DFT results

Formula	Space group	Case	Functional	Remark	Electron affinity [eV]	measured
trigonal GeSSe	P3m1	2D sheet, 1-layer	r2SCAN+D3(BJ)	doubtful	5.5	-
rhombohedral CdCl2	R-3m	2D sheet, 5L	PBE+D3(BJ)	-	4.4	-
rhombohedral ScAlO3 (11-20)	R3c	10.1 Å thick	r²SCAN	-	2.5	-
SnGeSb2Te5	Cm	(010) surface, 6.1 Å film	HSE	-	3.7	-
rhombohedral TiSiC2 (11-20)	R3m	9.6 Å thick	LAK	-	3.4	-
zinc-blende GaSb	F-43m	(110) surface, 8.6 Å film	PBE+D3(BJ)	-	4.0	electron affinity = 4.06 eV (single crystal, (110) face, photoelectric threshold minus gap)
YLiSi	P-62m	(10-10) surface, 6.0 Å film	GGA-PBEsol	-	2.8	-
PtS2	P-3m1	sheet, 5 layers	DFT-LDA	-	5.2	-
trigonal WSSe	P-3m1	2D sheet, 4L	DFT-LDA	-	3.9	-
hexagonal Na3Bi	P63/mmc	(0001) surface, 14.4 Å film	r²SCAN	-	2.4	-
monoclinic ordered W0.5Mo0.5S1.5Se0.5	Cm	2D sheet, 2L	PBE+D3(BJ)	doubtful	4.6	-
ilmenite NiTiO3 (0001)	R-3	9.2 Å thick	GGA-PBE	-	4.8	-
cubic SnSe2 (001)	Fd-3m	8.3 Å thick	r²SCAN	-	5.3	SnSe2 (P-3m1): electron affinity = 5.18 eV (n-type)
SnSiGe2	I-42d	(110) surface, 4.1 Å film, hydrogen-capped	GGA-PBEsol	-	3.1	-
Sn2AsPCl2	Pm	sheet, 1 layer	HSE06+D3(BJ)-ATM	doubtful	3.8	-
zinc-blende AlP (110)	-	17.5 Å thick	GGA-PBE	-	4.5	-
Sc2F3Br3	-	Se_Br in a sheet, 1 in every 12 substituted	HSE03	doubtful	4.8	-
BiSb3Se2Te4	-	neutral V_Se (next to 1 Bi and 5 Sb) in a sheet, periodic cell with 20 atoms	GGA-PBE	-	4.1	-
wurtzite ZnO (10-10)	P63mc	8.4 Å thick	GGA-PBEsol	-	4.9	electron affinity = 4.6 eV ((10-10) face)
orthorhombic ordered In0.8Ga0.2Sb (100)	Imm2	9.1 Å thick	GGA-PBEsol	-	3.9	-
ordered Zr0.5Ti0.5SeTe	-	2D sheet	r²SCAN	doubtful	5.0	-
BP	-	(110) thin film, ≈8 Å thick, P → N substitution at the outermost P sites	PBE+D3	-	4.5	-
In2AlP2Sb	Imm2	(010) surface, 10.6 Å film	GGA-PBEsol	-	4.3	-
orthorhombic In2GaP3 (010)	Imm2	12.1 Å thick	GGA-PBEsol	-	3.9	-